We ran PET-MAD-S 1.6+D3(BJ) (machine-learned potential) on Cu2HgSiS4 (space group I-42m) (at 8 GPa) and found that its V/N is 17.4 A^3/atom.
We ran HSE06 hybrid DFT on SiSb<sub>4</sub>Te<sub>7</sub> (space group P-3m1) (-1.2% biaxial strain parallel to (0001)) and found that its theoretical lowest direct band-gap energy E<sub>dir</sub> is 0.514 eV.
When CClN (Pmmn) at ambient pressure is measured, the highest zone-centre phonon is 2210 cm⁻¹ (polycrystal, 78 K, Raman). We ran PET-OMat-S+D3(BJ) (machine-learned potential) on CClN (space group Pmmn) (at 1.5 GPa) (remark: without LO-TO splitting) and found that its highest-frequency Γ mode without LO–TO splitting is 2249 cm-1.
We ran r2SCAN meta-GGA on Mg<sub>2</sub>CoSn (space group P6<sub>3</sub>/mmc) (+1% biaxial strain parallel to (0001)) and found that its lattice parameter a is 4.434 Å, its c-axis lattice parameter is 8.582 Å, its mass density is 5.143 g cm⁻³, its avg. NN distance r<sub>NN</sub> is 2.678 Å, its shortest Mg–neighbor distance in the first coordination shell is 2.797 Å and its distance from magnesium to the furthest atom in its first coordination sphere is 2.988 Å.